First-principles data

We ran r²SCAN on wurtz-stannite Cu2MnSiS4 and found that its magnetic moment is 0.00 μB/atom.
We ran r²SCAN+rVV10 on CdPtF6 (R-3, No. 148) and found that its magnetic moment is 0.00 μB/atom.
We ran r²SCAN on TlFeSe2 (Pna21, No. 33) and found that its magnetic moment is 0.00 μB/atom.
We ran r²SCAN on GdMgCu2 (Fm-3m, No. 225) (remark: the magnetic order is undecided) and found that its magnetic moment is 1.93 μB/atom.
When Ta3OsIrB2 (Amm2, No. 38) is calculated with GGA-PBE, the magnetic moment is 0.00 μB/atom.
When Mn2NiGaSn (P-6m2, No. 187) is calculated with r²SCAN, the magnetic moment is 1.55 μB/atom.
We ran r²SCAN on YNiGaGe2 (Cmmm, No. 65) and found that its magnetic moment is 0.00 μB/atom.
We ran r²SCAN+rVV10 on KAgPdBr6 (P21, No. 4) and found that its magnetic moment is 0.00 μB/atom.
We ran GGA-PBE on Ca2Pt (Pa-3) and found that its magnetic moment is 0.00 μB/atom.
We ran r²SCAN on TiReF8 (Cmmm, No. 65) and found that its magnetic moment is 0.00 μB/atom.
We ran r²SCAN on MgTcH8 (P-1) and found that its magnetic moment is 0.00 μB/atom.
We ran GGA-PBE on C14 HfFe2 (P63/mmc) and found that its magnetic moment is 1.02 μB/atom. When HfFe2 (Fd-3m) is measured, the saturation moment per atom is 1.12 μB (4.2 K, saturation magnetization).